Computed values

## CaAgTeBr (R-3m), constrained to the CaAgTeI lattice
HSE06+D3 results
calculated smallest direct gap: 2.601 eV
hole mass (harmonic mean over directions): 0.551 m_e

## LiAlSiS4 (I-4)
PBEsol results
calculated smallest direct gap: 3.484 eV

## Li3NbS2Se2 (Cmm2), (100) in-plane biaxial strain of -1.6%
HSE06 results
calculated smallest direct gap: 3.756 eV

## CdHgZn2Te4 (Pm)
evGW@r2SCAN results
calculated smallest direct gap: 1.639 eV

## Rb2HgSe2 (C2/m), constrained to the Cs2HgSe2 lattice
HSE06 results
calculated smallest direct gap: 2.333 eV
hole mass (harmonic mean over directions): 1.229 m_e

## GeSi5C6 (P-4m2), constrained to the SnSi5C6 lattice
MN12-SX results
calculated smallest direct gap: 2.427 eV

## lead dioxide (I41/amd), (100) in-plane biaxial strain of +3%
HSEsol results
remark: doubtful
calculated smallest direct gap: 1.144 eV

## MgCd2SSe2 (Cm)
TASK results
calculated smallest direct gap: 2.909 eV

## zinc-blende cadmium selenide (F-43m), uniaxial strain ε = +2.25% along [111]
GLLB-SC results
calculated smallest direct gap: 1.280 eV
experiment: unstrained CdSe (sphalerite, F-43m): band gap = 1.7 eV (300 K, direct)

## C18H10Cl2 (P-1), at a pressure of 2 GPa
rVV10 results
calculated smallest direct gap: 1.003 eV

## GeSi5 (P3m1), +2.4% uniaxial deformation along [11-20], cell otherwise fixed
r2SCAN results
calculated smallest direct gap: 0.814 eV

## ZnHgSSe (P3m1)
GW (G0W0@HSE06) results
calculated smallest direct gap: 1.502 eV

## SrLa2SnO6 (R3), (0001) plane strained biaxially by +2%, remaining dimensions unchanged
GW (G0W0@r2SCAN) results
calculated smallest direct gap: 5.326 eV

## C6H7NO3 (P21/m)
r2SCAN+D3(BJ) results
calculated smallest direct gap: 3.654 eV

## SrCd2As2 (P-3m1)
HSE06 results
calculated smallest direct gap: 0.878 eV

## BiTaO4 (Cmc21)
HSE06 results
calculated smallest direct gap: 4.288 eV
experiment: BiTaO4 (P-1): band gap = 3.06 eV (powder, UV-vis diffuse reflectance)

## GaAl6BN8 (P3m1)
HSE06 results
calculated smallest direct gap: 4.915 eV
hole mass (harmonic mean over directions): 0.726 m_e

## Cd3GeO4 (P1), constrained to the Hg3GeO4 lattice
HSE06 results
calculated smallest direct gap: 2.532 eV
median energy of the optical transitions: 5.750 eV

## C10H8N2 (P21/c), uniaxial strain ε = +1% along [001]
RS-DDH results
calculated smallest direct gap: 5.811 eV

## orthorhombic barium metasilicate, (100) in-plane biaxial strain of -1.2%
HSE06 results
calculated smallest direct gap: 6.489 eV

## cubic magnesium germanide
TASK results
calculated smallest direct gap: 2.744 eV
experiment: smallest direct gap = 1.64 eV

## Ba3Mg2Cu2As4 (P-3m1)
LDA results
calculated smallest direct gap: 0.718 eV

## C8H21NO4Se (P-1), constrained to the C8H21NO4S lattice
HISS+SOC results
calculated smallest direct gap: 7.048 eV

## AgCd2InSe4 (I-42m)
r2SCAN results
calculated smallest direct gap: 0.649 eV